Calculated properties

HfSi₃C₄ (space group No. 160)
functional: GFN1-xTB (tight binding)
calculated band-gap energy: 1.3 eV

CrI₂ (space group No. 4), biaxially strained by +1.5% in the (010) plane
functional: SCAN
calculated band-gap energy: 0.9 eV

TaW (space group No. 67), under biaxial strain of +1% in the (100) plane, other dimensions fixed
functional: DFT (r2SCAN)
calculated band-gap energy: 0.0 eV

Ruddlesden-Popper Sr₂SnO₄ (space group No. 139), biaxially strained by +1.2% in the (100) plane
functional: HSE06@PBE
calculated band-gap energy: 4.4 eV
observed: unstrained Sr2SnO4 (Cmce): optical gap = 4.6 eV (roughly, at an unstated temperature, by optical absorption)

CoCu3 (space group Pmmm), +2% biaxial strain in the (001) plane
functional: DFT (PBEsol)
calculated band-gap energy: 0.0 eV

BiAsO₄ (space group No. 88)
functional: DFT (r2SCAN)
calculated band-gap energy: 3.3 eV

Pt₂GeSi (space group No. 11), constrained to the Ni₂GeSi lattice
functional: DFT (r2SCAN)
calculated band-gap energy: 0.0 eV

LiNbO3-type MgSnO₃
functional: DFT (PBEsol)
calculated band-gap energy: 2.4 eV
observed: MgSnO3 (phase not stated): optical gap = 3.38 eV (film, direct allowed, spray-deposited from 1:1 Mg:Sn solution, annealed at 500 C, Tauc plot)

BCT-ZnO, -1% uniaxial deformation along [001]
functional: HSE06@PBE
calculated band-gap energy: 2.5 eV
observed: unstrained ZnO (phase not stated): band gap = 3.37 eV (direct, bulk, approximate)

NbSi₄C₃Ge₂ (space group No. 156)
functional: GFN1-xTB (tight binding)
calculated band-gap energy: 0.0 eV

Ba2ZrPbO6 (space group P4/mmm), +1.2% biaxial strain in the (001) plane
functional: HSE06@PBE
calculated band-gap energy: 1.6 eV

GeBi₄Te₇ (space group No. 164), P = 4 GPa
functional: rev-vdW-DF2
calculated band-gap energy: 0.3 eV
observed: GeBi4Te7 (P-3m1) at ambient pressure: band gap = 0.22 eV (0 K, intrinsic conductivity against temperature)

YInGaN3 (space group C2/m), at 3 GPa
functional: HSE06@PBE
calculated band-gap energy: 1.7 eV

SnGeSiS₆ (space group No. 9), biaxially strained by -1% in the (001) plane
functional: HSE06@PBE
calculated band-gap energy: 2.8 eV

YInTe₂Cl₂, two-dimensional crystal, biaxially strained in plane by +2.4%
functional: DFT (PBEsol)
calculated band-gap energy: 1.8 eV

Ca4AsNbS8 (space group C2/m), on the lattice of Ca4SbNbS8
functional: hybrid DFT (HSE06)
calculated band-gap energy: 0.6 eV